First-principles data

r2SCAN predicts that BeGa2O4 (space group P-3m1) has a theoretical band-gap energy of 4.0 eV.

r²SCAN+rVV10 gives Hg2AuTaF6 (space group P-31m) a theoretical band-gap energy of 0.0 eV.

HSE06 predicts that SrLaO$_{2}$I (space group #63) has a theoretical band-gap energy of 4.6 eV.

HSE06 gives CsCuO (cesium copper oxide) (space group #63) a theoretical band-gap energy of 2.2 eV.

DD-r²SCANH with spin-orbit coupling gives CsPb(CO3)F (space group P-6m2) a theoretical band-gap energy of 5.5 eV. Experiment gives it an optical gap of 4.15 eV (at an unstated temperature, by UV-visible diffuse reflectance).

GW (G₀W₀@r²SCAN) predicts that KAuSe2 (space group P4/mbm) has a theoretical band-gap energy of 1.8 eV.

HSE06 gives Cs$_{3}$NaTiO$_{4}$ (cesium sodium titanium oxide) (space group #198) a theoretical band-gap energy of 3.6 eV.

DD-r²SCANH with spin-orbit coupling predicts that CsRbRe$_{2}$O$_{8}$ (cesium rubidium rhenium oxide) (space group #82) has a theoretical band-gap energy of 8.1 eV.

r2SCAN gives CsNa$_{2}$BN$_{2}$ (space group #139) a theoretical band-gap energy of 3.0 eV.

PBEsol predicts that Na$_{3}$TmHg$_{2}$Pb$_{2}$ intermetallic (space group #123) (remark: 4f levels left out) has a theoretical band-gap energy of 0.0 eV.

HSE06 predicts that Mg$_{2}$RuH$_{6}$ (magnesium ruthenium hydride) (space group #148) has a theoretical band-gap energy of 4.6 eV.

HSE06 gives LaHgO$_{2}$F (space group #62) a theoretical band-gap energy of 4.2 eV.